Simulation summary

According to optB88-vdW, lanthanum oxyselenide (#164) (at p = 0.5 GPa) has a cell volume per atom of 20.7 Å^3/atom. Measurements on La2O2Se (P-3m1) at ambient pressure find a volume of 20.44 Å³/atom (diffraction).

According to PBEsol, delta-Ni2Al3 has a cell volume per atom of 13.5 Å^3/atom.

At the MACE-MPA-0 (machine-learned potential) level, NiPd2Pt3Sb6 (#148) shows a cell volume per atom of 20.7 Å^3/atom.

According to PET-OMat-S (machine-learned potential), Co4As2P2SeS3 (P1) has a cell volume per atom of 14.2 Å^3/atom.

At the PET-MAD-S 1.6 (machine-learned potential) level, Cs2TeI3Cl3 (#42) shows a cell volume per atom of 40.2 Å^3/atom.

According to HSE06, Ca3Ag2Ga (#65) has a cell volume per atom of 25.6 Å^3/atom.

At the PBEsol level, Ti4WCo5 (#123) shows a cell volume per atom of 12.6 Å^3/atom.

At the PET-MAD-S 1.6 (machine-learned potential) level, germanium disulfide (#92) shows a cell volume per atom of 23.9 Å^3/atom. Experiment gives GeS2 (I-42d) a volume of 22.88 Å³/atom (diffraction).

According to SevenNet-0 (machine-learned potential), Cd2ZrO4 (#74) has a cell volume per atom of 14.8 Å^3/atom.

According to PBEsol, TiTaCr4 (#216) (-1% biaxial strain parallel to (110)) has a cell volume per atom of 13.1 Å^3/atom.

At the vdW-DF2 level, MnP-type PtGe (Pnma) (-1.5% biaxial strain in the (100) plane) shows a cell volume per atom of 18.9 Å^3/atom. When unstrained PtGe (Pnma) is measured, the volume is 16.08 Å³/atom (diffraction).

At the PBEsol level, LiCu2Si (#225) (at p = 15 GPa) shows a cell volume per atom of 10.4 Å^3/atom. When LiCu2Si (Fm-3m) at ambient pressure is measured, the volume is 12.04 Å³/atom (diffraction).